Calculated properties

compound & space group & case & functional & remark & result & experimental value \\
\hline
GaAlSbAs & R3m & - & HSE06@PBE & - & calculated VBM–CBM gap 0.99 eV & - \\
Al2CS & R3m & - & DFT-PBEsol & - & atomic volume 15.3 Å³/atom & - \\
ZrPtS4 & P2/m & - & PBE+D3(BJ) & - & a 5.608 angstrom; unit cell dimension b 3.609 angstrom; c 5.829 angstrom; density ρ 5.842 g/cm³; mean nearest-neighbour (NN) spacing 2.451 angstrom; angle between the a and c axes of the conventional cell 92.93 degrees & - \\
Sn$_3$GeO$_4$ & Cm & - & DFT (LDA) & - & atomic volume 16.1 Å³/atom & - \\
barium indium oxide Ba$_2$In$_2$O$_5$ & Pmm2 & - & DFT-PBEsol & - & ΔE relative to Ima2 56.32 meV atom⁻¹ & - \\
magnesium mercury sulfide MgHgS$_2$ & R3m & +1.5% biaxial strain in the (0001) plane & DFT (LDA) & - & atomic volume 23.6 Å³/atom & - \\
strontium magnesium molybdenum oxide Sr$_2$MgMoO$_6$ & I4/m & -2.4% uniaxial strain along [100] & DFT-PBEsol & - & c 8.011 angstrom; density ρ 5.410 g/cm³; mean nearest-neighbour (NN) spacing 2.051 angstrom; minimum distance from Mo to its nearest neighbors 1.901 angstrom; longest Mo bond length in the first coordination shell 1.926 angstrom; mean transverse strain ε$_{trans}$ 0.613 % & unstrained Sr2MgMoO6 (I4/m): a = 5.571, c = 7.923 Å (298 K, neutron powder diffraction) \\
MoO3 & - & sheet, +2% biaxial strain in its plane & HSE06@PBE & - & EA 6.16 eV & - \\
tungsten molybdenum sulfide W$_3$MoS$_8$ & - & 2D slab, +1% uniaxial strain in its plane, at right angles to a shortest lattice vector & HSE06@PBE & - & IP 5.93 eV & - \\
B$_3$NP$_2$ & P3m1 & - & DFT (LDA) & doubtful: it includes the strain energy of another functional's geometry & E$_{form}$ -0.35 eV/atom & - \\
rubidium silver chromium fluoride Rb$_2$AgCrF$_6$ & Fm-3m & -2% uniaxial strain along [110] & DFT-PBE & - & calculated VBM–CBM gap 1.69 eV & - \\
CrTe2 & Pa-3 & spins alternating (001) planes & revPBE & - & magnetic moment 0.00 μ_B/atom & CrTe2 (P-3m1): saturation moment per atom 0.7 μB (magnetisation) \\